formula  space group  system  method  result  measured
Bi$_{2}$Eu  Cmcm, #63  151Eu Mössbauer spectrum  r2SCAN+rVV10  Eu Mössbauer shift δ (w.r.t. EuF$_{3}$) -10.2 mm/s; quadrupole coupling eQV_zz at the Eu site 1.15 mm/s; electric field gradient V$_{zz}$ at Eu 0.92 ×10²¹ V/m²; EFG asymmetry parameter η at the Eu site 0.85  -
MgO$_{3}$S  P2$_{1}$/c, #14  -  r2SCAN shifted to the HSE06 gap  photon energy hν at the 1 per micron onset of direct absorption 6.73 eV; calculated energy difference ΔE (absorption onset minus band gap) 0.02 eV; photon energy hν at the 10 per micron onset of direct absorption 6.90 eV; absorption coefficient at 589 nm from direct transitions 0.00 per μm; limiting efficiency of a 0.5-micrometre-thick solar cell based on the direct absorption spectrum 0.0 %  -
LiTl  Cmce, #64  -  r2SCAN meta-GGA  volume 22.3 Å3/atom  LiTl (Pm-3m): volume = 20.32 Å³/atom (diffraction)
AgCr$_{2}$O$_{7}$Sc  C2, #5  -  r2SCAN+U  DOS(E$_{F}$) 0.044 per eV per atom  -
I$_{3}$OU  C2/m, #12  -  r2SCAN+rVV10  electron occupation of the 6d subshell per uranium atom 2.1; centroid of the occupied U 6d PDOS (E$_{VBM}$ = 0) -3.84 eV; electron occupation of the 5f subshell per uranium atom 2.7; centroid of the occupied U 5f PDOS (E$_{VBM}$ = 0) -1.33 eV; electron occupation of the 2p subshell per oxygen atom 4.5; centroid of the occupied O 2p PDOS (E$_{VBM}$ = 0) -4.64 eV  -
La6RuAu2O  P21/c  -  r2SCAN meta-GGA  N(E$_{F}$) with SOC 0.76 per eV per atom  -
Gd$_{3}$I$_{3}$Mn  P2$_{1}$/m, #11  -  r2SCAN+rVV10  mean Gd Bader volume 22.2 Å^3; mean Mn Bader volume 26.7 Å^3; mean I Bader volume 44.7 Å^3  -
LaMn9Si4  I4/mcm  -  r2SCAN meta-GGA  net magnetization 0.00 μB/atom  -